argentous fluoride (P6_3/mmc) by DFT-r2SCAN → atomic volume 14.2 Å3/atom [measured: AgF (Fm-3m): volume = 14.89 Å³/atom (diffraction)]
NaLiLu2O4 (Pmma), compare: mixture by BEEF-vdW → BEEF-vdW formation energy -2.877 eV atom⁻¹, BEEF-vdW ensemble standard deviation of the formation energy 0.291 eV atom⁻¹, ensemble uncertainty of the reaction energy for formation from the competing phases 15 meV per atom, ensemble fraction with E < E(competing-phase mixture) 4 %
K3AsO4 (I-43m) by DFT-HSE06 → enthalpy of formation -1.67 eV atom⁻¹ [measured: K3AsO4 (phase not stated): formation enthalpy = -1668.8 kJ/mol (298 K)]
BaGa2Sb2O7 (R32) by DFT-r2SCAN → enthalpy of formation -2.03 eV atom⁻¹